Experimentally, unstrained MgTiO3 (geikielite, R-3) has a band gap of 3.7 eV. When lithium niobate-type MgTiO3 (-1.5% uniaxial strain along [0001], other dimensions held) is calculated with SCAN, the theoretical lowest direct bandgap is 4.030 eV. When NiSn in P6_3/mmc is calculated with HISS, the frequency of the lowest Γ-point optical mode (negative values denote imaginary frequencies) is 136.4 1/cm. We ran hybrid DFT (HSE06) on FrKBrCl in P2/m (remark: doubtful) and found that its directionally averaged hole effective mass (harmonic mean) is 1.638 m_e. We ran DFT (r2SCAN) on TaNbCo3Cu in R3m and found that its ΔE_f is 0.03 eV atom⁻¹. When Ag3PS4 in I-42m is calculated with PET-OMAD-S (machine-learned potential), the stiffness matrix element C44 is 18.72 GPa, the polycrystalline Poisson's ratio ν (Hill average) is 0.391, the longitudinal sound velocity v_l (polycrystalline) is 4.186 km s⁻¹, the transverse elastic wave velocity in the polycrystal is 1.770 km s⁻¹ and the Θ_D (elastic) is 216.6 K. When CaMgGe in P4/nmm is calculated with DFT (r2SCAN), the volume is 23.6 Å3/atom. We ran WC on YV2Ga2 in I4/mmm and found that its D(E) averaged from about 0.2 eV below to about 0.2 eV above E_F is 0.996 states/eV per atom. We ran r2SCAN+D3(BJ) on BePbSb2 in I-42d (-1% biaxial strain in the (100) plane) and found that its volume is 28.6 Å3/atom. We ran SevenNet-0 (machine-learned potential) on Na4H2O2BrCl in Pm and found that its ΔE_f is -1.53 eV atom⁻¹. When CaCo2SiSb in Fmm2 is calculated with HISS, the theoretical bandgap energy is 0.00 eV. When HgSc2SeTe3 in P1 (on the lattice of HgAl2SeTe3) is calculated with PET-OMat-S (machine-learned potential) (remark: without LO-TO splitting), the highest Γ-point phonon frequency is 280 1/cm. We ran PET-OMat-S (machine-learned potential) on V2Pd2C in R-3m and found that its modulus of rigidity (Hill average) is 82.10 GPa, its Hill-averaged Young's modulus is 212.9 GPa, its stiffness matrix element C11 is 304.0 GPa, its stiffness matrix element C12 is 107.0 GPa, its stiffness matrix element C13 is 105.4 GPa and its stiffness matrix element C33 is 327.8 GPa. When TaRuAl in Imma is calculated with HSEsol, the volume is 14.8 Å3/atom. We ran HSEsol on PtIr2Cu in P4/mmm (remark: doubtful) and found that its D(E) averaged from about 0.2 eV below to about 0.2 eV above E_F is 0.660 states/eV per atom and its ⟨v_F⟩ is 5.409 10⁵ m/s. When Hg2Cd3 in C2/m is calculated with DFT (r2SCAN) (remark: doubtful: it relaxed to a cell whose proportions differ from the given one's by over 8%), the volume is 23.0 Å3/atom. When BaRaCaSeO6 in F-43m (on the lattice of BaRaCaTeO6) is calculated with DFT (r2SCAN), the frequency of the lowest Γ-point optical mode (negative values denote imaginary frequencies) is 93.45 1/cm, the orientationally averaged electronic relative permittivity ε_r,∞ is 3.879, the directionally averaged long-wavelength refractive index is 1.970 and the optical birefringence (extraordinary minus ordinary) is 0.000. When ZnMoN2 in P63/mmc is calculated with DFT (r2SCAN), the volume is 9.8 Å3/atom. We ran DFT (LDA) on Hf3TaN4 in Pmm2 (+0.75% uniaxial strain along [100]) and found that its D(E) averaged from about 0.2 eV below to about 0.2 eV above E_F is 0.318 states/eV per atom. When Ba2ZrPbO6 in Fm-3m (+1% uniaxial strain along [111], other dimensions held) is calculated with WC, the total energy per atom referenced to zero strain is 1.079 meV/atom and the uniaxial stress σ (positive in tension) is 2.352 GPa. When Zr3SeS5 in R3 (-1% biaxial strain in the (0001) plane) is calculated with DFT (LDA), the total energy per atom referenced to zero strain is 2.321 meV/atom and the average in-plane stress (σ_xx + σ_yy)/2 (tensile > 0) is -1.763 GPa. When Lu3HfPd4 in Cm (+1.6% uniaxial strain along [001]) is calculated with PET-OMat-S (machine-learned potential), the total energy per atom referenced to zero strain is 1.376 meV/atom and the uniaxial stress σ (positive in tension) is 1.297 GPa. When In2SiSTe2 in Fmm2 is calculated with DFT (LDA), the D(E) averaged from about 0.4 eV below to about 0.4 eV above E_F is 0.440 states/eV per atom. We ran OFR2 on Ba2YS3 in P-3m1 and found that its D(E) averaged from about 0.2 eV below to about 0.2 eV above E_F is 0.307 states/eV per atom. We ran rVV10 on BaBi2S4 in R-3m and found that its ΔE_f is -0.97 eV atom⁻¹. We ran vdW-DF-cx on TaAuZn2 in Fm-3m and found that its volume is 15.3 Å3/atom. We ran HSE06+D3(BJ) on ordered Sr0.5Ca0.5Bi2O4 in Cm (remark: doubtful) and found that its directionally averaged hole effective mass (harmonic mean) is 1.372 m_e. We ran r2SCAN+rVV10 on K2TeBr3Cl3 in Cm and found that its directionally averaged hole effective mass (harmonic mean) is 1.417 m_e. When CoNi2CuAl4 in Pmmm is calculated with SOGGA, the ΔE_f is -0.54 eV atom⁻¹. In the lab, Zn0.5Cd0.5Se (alloy, F-43m) shows a band gap of 2.1 eV (experimental value quoted from Adachi's 2009 compilation). When ordered Zn0.5Cd0.5Se in P4/mmm is calculated with hybrid DFT (HSE06), the theoretical bandgap energy is 0.00 eV. We ran DFT (r2SCAN) on MgPtPd2 in P4/mmm (+2% biaxial strain in the (001) plane) and found that its relative change in the (001) interplanar spacing is -2.823 %. We ran rev-vdW-DF2 on ScBr2I in C2/m (on the lattice of TlBr2I) and found that its frequency of the lowest Γ-point optical mode (negative values denote imaginary frequencies) is -160.7 1/cm. When BeCuSn2As4 in I-42m is calculated with DFT (PBEsol), the ΔE_f is -0.04 eV atom⁻¹.